At the GGA-PBEsol level, tetragonal Si3CGe2 (I-4m2) (uniaxial [110] strain of -2.4%) shows a DOS within ~0.2 eV of EF of 0.106 states/eV per atom, a strain energy per atom of 3.805 meV per atom and a stress along the uniaxial loading direction (positive for tension) of -2.851 GPa. According to rVV10, hexagonal ErHBr2 (P63/mmc) has a volume of 22 Å3/atom. At the r²SCAN level, hexagonal Nb2PbC (P63/mmc) shows a volume of 17 Å3/atom. According to r2SCAN50, orthorhombic ordered PbSe0.25Te0.75 (Cmmm) has a volume of 33 Å3/atom. At the r²SCAN level, hexagonal PbZnSe2 (P63mc) shows an E_f of -0.6 eV per atom. According to r²SCAN, Mo5Pt (Cmmm) has a K0 of 273 GPa. According to r²SCAN, scheelite CaWO4 (uniaxial [001] strain of +3%) has a volume of 13 Å3/atom. Experiment gives unstrained CaWO4 (I41/a) a volume of 13.02 Å³/atom (298 K, diffraction). At the GGA-PBEsol level, Na3Ag2AuCl6 (C2/m) shows a calculated band gap Eg of 3.2 eV. According to LDA, hexagonal La2Cu2GeSn (P-6m2) has a volume of 22 Å3/atom. At the HSE06+D3(BJ) level, monoclinic In5GaSe6 (Cm) shows a volume of 27 Å3/atom. According to HSEsol, cubic HfIr3 (Pm-3m) has a volume of 15 Å3/atom. In experiments on HfIr3 (Pm-3m), the volume is 15.13 Å³/atom (diffraction). According to GGA-PBEsol, monoclinic YScO4 (Cm) has a K0 of 170 GPa. At the AM05 level, rhombohedral RbKNb2O6 (R3m) shows an average electron effective mass of 0.92 m₀. According to GGA-PBEsol, monoclinic Ag2CdSiS3Se (Cm) has a hole conductivity effective mass (directional harmonic mean) of 1.010 m₀, a polycrystalline shear modulus in the Voigt-Reuss-Hill approximation of 17.49 GPa, an E_VRH of 48.07 GPa, a VRH Poisson's ratio of 0.374 and a polycrystalline longitudinal sound velocity of 4.192 km s⁻¹. At the GGA-PBEsol level, tetragonal Rb3AuI2 (I4/mmm) shows a hole conductivity effective mass (directional harmonic mean) of 1.818 m₀, a polycrystalline shear modulus in the Voigt-Reuss-Hill approximation of 5.18 GPa, an E_VRH of 13.43 GPa, an elastic constant C11 of 17.71 GPa and an elastic constant C12 of 12.50 GPa. At the HSE level, rhombohedral LiNbSeO6 (R3) shows a calculated band gap Eg of 3.2 eV.